SevenNet-l3i5 (machine-learned potential) predicts that iridium monosilicide (IrSi) in P213 (remark: without LO-TO splitting) has a highest Γ-point phonon frequency of 287 cm-1. GGA-PBEsol predicts that In2Ga3AlN6 in P3m1 (remark: without LO-TO splitting) has a highest Γ-point phonon frequency of 760 cm-1. rev-vdW-DF2 predicts that H2NiO2 in P-3m1 ((0001)-plane biaxial strain: -0.75%) (remark: without LO-TO splitting) has a highest Γ-point phonon frequency of 3597 cm-1. In the lab, unstrained H2NiO2 (P-3m1) shows a highest zone-centre phonon of 3639 cm⁻¹ (powder, 295 K, infrared absorption). GGA-PBE gives a sheet of carbon (C) (uniaxial strain εyy = +4.8%, y in-plane and ⊥ shortest lattice vector) (remark: without LO-TO splitting) a highest Γ-point phonon frequency of 1503 cm-1. CHGNet 0.3.0+D3(BJ) (machine-learned potential) predicts that orthorhombic silicon diselenide ((001)-plane biaxial strain: +0.75%) (remark: without LO-TO splitting) has a highest Γ-point phonon frequency of 413 cm-1. In experiments on unstrained SiSe2 (bulk chain structure of edge-sharing tetrahedra, Ibam), the highest zone-centre phonon is 515 cm⁻¹ (Raman). r²SCAN predicts that delta-niobium nitride (remark: without LO-TO splitting) has a highest Γ-point phonon frequency of 384 cm-1. MACE-MPA-0 (machine-learned potential) gives Nb2RuFe in P4/mmm (remark: without LO-TO splitting) a highest Γ-point phonon frequency of 224 cm-1. optB86b-vdW gives WMoS2Se2 in P-6m2 (remark: without LO-TO splitting) a highest Γ-point phonon frequency of 448 cm-1. MACE-MPA-0 (machine-learned potential) predicts that MoNi in R-3m (remark: without LO-TO splitting) has a highest Γ-point phonon frequency of 155 cm-1. PET-MAD-S 1.6 (machine-learned potential) gives TiSi in Cmmm (+1.6% uniaxial strain along [001], other dimensions held) (remark: without LO-TO splitting) a highest Γ-point phonon frequency of 346 cm-1. GGA-PBEsol gives B2 AuMg in Pm-3m (remark: without LO-TO splitting) a highest Γ-point phonon frequency of 206 cm-1. PET-MAD-S 1.6 (machine-learned potential) predicts that lithium indium telluride (LiInTe2) in P3m1 (remark: without LO-TO splitting) has a highest Γ-point phonon frequency of 369 cm-1. SevenNet-0 (machine-learned potential) gives RuCoNiGe6 in P3m1 (remark: without LO-TO splitting) a highest Γ-point phonon frequency of 226 cm-1. MACE-MPA-0 (machine-learned potential) predicts that Mg3Y2Sb4 in P-43m (remark: without LO-TO splitting) has a highest Γ-point phonon frequency of 232 cm-1. MACE-MPA-0 (machine-learned potential) gives MoIr2B4 in Immm (remark: doubtful: it relaxed to a cell whose proportions differ from the given one's by over 8%; without LO-TO splitting) a highest Γ-point phonon frequency of 714 cm-1. GGA-PBEsol gives α-tin (remark: without LO-TO splitting) a highest Γ-point phonon frequency of 184 cm-1. When Sn (alpha (diamond cubic), Fd-3m) is measured, the highest zone-centre phonon is 196.7 cm⁻¹ (film, 300 K, Raman mapping).